Computed values

At the DFT (PBEsol) level, Ba4N2FI in R-3m (on the lattice of Ba4N2FBr) (remark: without LO-TO splitting) shows an ω_max(Γ) of 419 cm-1. At the MACE-MPA-0 (machine-learned potential) level, tetragonal YPdZnGa2 in I-4m2 (remark: without LO-TO splitting) shows an ω_max(Γ) of 215 cm-1. According to r2SCAN meta-GGA, monoclinic ZnCd3Hg2Se4Te2 in Cm has a mass density of 6.353 g/cc, an avg. NN distance r_NN of 2.643 Å, a lattice parameter a of 22.84 Å, a b of 4.383 Å, a unit-cell parameter c of 7.612 Å and a β (conventional cell) of 109.4 deg. At the B3LYP level, orthorhombic SrSnSSe in Pmm2 shows a calculated band gap E_g of 1.26 eV. At the DFT (PBEsol) level, BeZn4S3Se2 in R3m shows an atomic volume of 19.4 A^3/atom. At the r2SCAN-L level, monoclinic Hf2ZrN4 in C2/m shows an average electron effective mass of 0.61 m_e. According to r2SCAN meta-GGA, trigonal GaSnIO6 in P312 (remark: doubtful: two programs disagree under PBEsol) has a static dielectric constant κ of 48.4. According to HSE06 hybrid DFT, rhombohedral Sc2Se3 in R-3c has a ΔH_f of -1.92 eV atom⁻¹. At the HSE06 hybrid DFT level, Ga3AlP2As2 in Amm2 (remark: doubtful: it includes the strain energy of another functional's geometry) shows a ΔH_f of -0.53 eV atom⁻¹. According to DFT (PBEsol), tetragonal MgHg2Zn2Te5 in I-4m2 has a hole eff. mass (directional harmonic avg.) of 0.106 m_e, a Voigt–Reuss–Hill shear modulus of 16.39 GPa, a VRH Young's modulus of 43.69 GPa, an elastic tensor component C11 of 70.06 GPa and an elastic tensor component C12 of 23.45 GPa. According to GAM, orthorhombic Cd2SeS in Cmmm (remark: doubtful) has an ε_∞ (isotropic average) of 6.113 and a long-wavelength index of refraction (isotropic average) of 2.473. Experiment gives Cd2SeS (alloy, P63mc) a refractive index of 2.35 (film, transmission). According to PET-OMat-S (machine-learned potential), trigonal In4N2PSb in P3m1 has an elastic tensor component C44 of 17.41 GPa, a Poisson's ratio (Hill) of 0.355, a polycrystalline longitudinal elastic wave velocity v_l of 3.881 km/s, a speed of sound (shear waves, polycrystal) of 1.841 km/s and a θ_D from the mean sound velocity of 217.8 K.